First-principles data

According to PET-MAD-S 1.6 (machine-learned potential), Ge5C3 in P-43m (in the Si5C3 lattice) has a lowest q = 0 optical phonon frequency ν_opt (minus sign if imaginary) of 161.0 cm^-1.
As measured, Ti5Te4 (I4/m) has a volume of 21.65 Å³/atom (diffraction). According to PET-OMat-S (machine-learned potential), Ti5Te4 in I4/m has a volume of 22 Å³/atom.
Measurements on FePS3 (C2/m) find an ordered moment of 4.52 μB (monoclinic layered, single crystal, for Fe, 2 K, single-crystal neutron diffraction). According to rev-vdW-DF2, FePS3 in C2/m (remark: not the ground state) has a largest on-site spin moment of 3.108 μ_B.
According to DFT-PBE, Ru2PbSrO6 in Pmma (Pmma ordered phase, 67% dissimilar pairs) has a volume of 13 Å³/atom.